Calculated properties

Compound & Symmetry & System & Method & Result & experiment \\
\hline
α-TeO₂ & - & +2.4% [100] uniaxial strain, lateral dimensions fixed & GGA-PBEsol & lowest q = 0 optical phonon frequency ν_opt (minus sign if imaginary) 63.24 1/cm; relative permittivity ε_r (electronic contribution, averaged over directions) 5.912; orientationally averaged refractive index in the long-wavelength limit 2.432 & unstrained TeO2 (P41212): refractive index = 2.35; unstrained TeO2 (alpha, tetragonal paratellurite, P41212): electronic permittivity = 5.38 (single crystal, along c, 300 K, FT-IR reflectance) \\
AlTi₂Mo & Fm3̄m & at the lattice parameters of MoMn₂Al & PET-OMat-S (machine-learned potential) & lowest q = 0 optical phonon frequency ν_opt (minus sign if imaginary) 253.1 1/cm & - \\
Ga₃InPSb₂As & Pmm2 & -3% [001] uniaxial strain, lateral dimensions fixed & GGA-PBEsol & lowest q = 0 optical phonon frequency ν_opt (minus sign if imaginary) 47.76 1/cm & - \\
GaZn₂PtSr & Imm2 & - & HSE & lowest q = 0 optical phonon frequency ν_opt (minus sign if imaginary) 71.90 1/cm & - \\
GaPd₂Sr & R3̄m & - & MACE-MPA-0 (machine-learned potential) & lowest q = 0 optical phonon frequency ν_opt (minus sign if imaginary) 69.05 1/cm & - \\
InTl₃Ba₄As₄ & Cm & - & r²SCAN & lowest q = 0 optical phonon frequency ν_opt (minus sign if imaginary) 44.01 1/cm; relative permittivity ε_r (electronic contribution, averaged over directions) 11.70; orientationally averaged refractive index in the long-wavelength limit 3.421 & - \\
ZrHfSr₂O₆ & Pm & - & SevenNet-0 (machine-learned potential) & lowest q = 0 optical phonon frequency ν_opt (minus sign if imaginary) 32.08 1/cm & - \\
ZrNbCN & P4/mmm & - & DFT-LDA & lowest q = 0 optical phonon frequency ν_opt (minus sign if imaginary) 204.4 1/cm & - \\
CaF2-type NiSi₂ & - & (111) in-plane biaxial strain of +3.6%, no out-of-plane cell relaxation & MACE-MPA-0 (machine-learned potential) & lowest q = 0 optical phonon frequency ν_opt (minus sign if imaginary) 223.4 1/cm & - \\
MgBaPH & P6₃mc & (0001) in-plane biaxial strain of -3%, no out-of-plane cell relaxation & PBEsol+D3(BJ)+SOC & lowest q = 0 optical phonon frequency ν_opt (minus sign if imaginary) 72.29 1/cm & - \\
chalcopyrite MgSiAs2 & I-42d & - & GGA-PBEsol & lowest q = 0 optical phonon frequency ν_opt (minus sign if imaginary) 71.31 1/cm & - \\
VTi₃Zr₂O₂ & Imm2 & -3.6% uniaxial deformation along [010] & HSE & lowest q = 0 optical phonon frequency ν_opt (minus sign if imaginary) 157.4 1/cm & - \\